Task: estimate the vdW-DF-cx result for tetragonal TiMn$_{2}$Pt (space group P4/mmm, no. 123) (FM configuration).
Answer: maximum site-projected spin moment 2.036 μ_B

Task: estimate the DFT (PBEsol) result for tetragonal AlCrRh$_{4}$Ga$_{2}$ (space group P4/mmm, no. 123) (pressurized to 3 GPa).
Answer: average volume per atom 13 Å³/atom

Q: What does vdW-DF-C09 give for tetragonal Ca$_{2}$Sr$_{2}$SiGe (space group P-4m2, no. 115)?
A: The lowest zone-center optical phonon frequency (negative if imaginary) is 37.88 cm⁻¹.

Task: estimate the BEEF-vdW result for orthorhombic Cr$_{2}$B$_{3}$ (space group Cmcm, no. 63) (uniaxially strained by +1% along [010]).
Answer: average volume per atom 8 Å³/atom
In experiments on unstrained Cr2B3 (Cmcm), the volume is 8.10 Å³/atom (diffraction).

Q: What does mBEEF give for rhombohedral Ge$_{3}$Pb$_{6}$C (space group R3m, no. 160)?
A: The density of states within about 0.2 eV of the Fermi energy is 0.234 states/eV per atom.

Q: What does DFT (PBEsol) give for wurtzite AlSb (space group P63mc)?
A: The calculated band gap is 1.0 eV.
When AlSb (F-43m) is measured, the band gap is 1.6 eV (300 K).

Q: What does hybrid DFT (HSE06) give for Pb3ZrTiRuO9 (space group Amm2) (+2.4% biaxial strain in the (100) plane)?
A: The calculated band gap is 0.0 eV.

Task: estimate the MN12-L result for 1T-PtSe2 (space group P-3m1) (+0.5% uniaxial strain along [11-20]).
Answer: density of states within about 0.2 eV of the Fermi energy 0.069 states/eV per atom

Q: What does rVV10 give for triclinic C$_{17}$H$_{13}$F$_{3}$O$_{5}$S (space group P-1, no. 2)?
A: The average volume per atom is 10 Å³/atom.
When C17H13F3O5S (P-1) is measured, the volume is 10.85 Å³/atom (273 K, diffraction).

Q: What does DFT (LDA) give for cubic MoMnIrGe (space group F-43m, no. 216) (uniaxially strained by +2% along [001])?
A: The average volume per atom is 13 Å³/atom.

Task: estimate the GW (G0W0 from HSE06) result for β-InSe (space group P63/mmc) (+1% uniaxial strain along [0001]).
Answer: calculated band gap 1.6 eV
In experiments on InSe (P63/mmc), the band gap is 1.34 eV (as the energy of the lowest free exciton, at 17 K, by optical absorption, on a single crystal).

Task: estimate the mTASK result for tetragonal CoPtNi$_{2}$Si$_{4}$ (space group I4mm, no. 107) (+2.4% (001) biaxial strain, out-of-plane dimension fixed).
Answer: density of states within about 0.2 eV of the Fermi energy 0.257 states/eV per atom

Q: What does DFT (r2SCAN) give for B20-type MnGe (↑↑↓↓) (remark: doubtful)?
A: The E − E(FM start) is 43.27 meV per Mn atom.

Q: What does PET-OMat-S (machine-learned potential) give for Pd9NiIn2 (space group P4/mmm)?
A: The C$_{44}$ is 66.13 GPa, the polycrystalline Poisson's ratio ν (Hill average) is 0.378, the aggregate compressional wave velocity V$_{P}$ is 4.269 km/s, the transverse wave speed c$_{T}$ in a polycrystalline solid is 1.890 km/s and the Debye temperature from elastic constants is 253.5 K.

Task: estimate the DFT (PBEsol) result for monoclinic CoFe$_{8}$Pt$_{3}$ (space group P2/m, no. 10).
Answer: average volume per atom 12 Å³/atom

Task: estimate the hybrid DFT (HSE06) result for tetragonal Mg$_{2}$ZnSe$_{2}$Te (space group I-4m2, no. 119).
Answer: calculated band gap 2.5 eV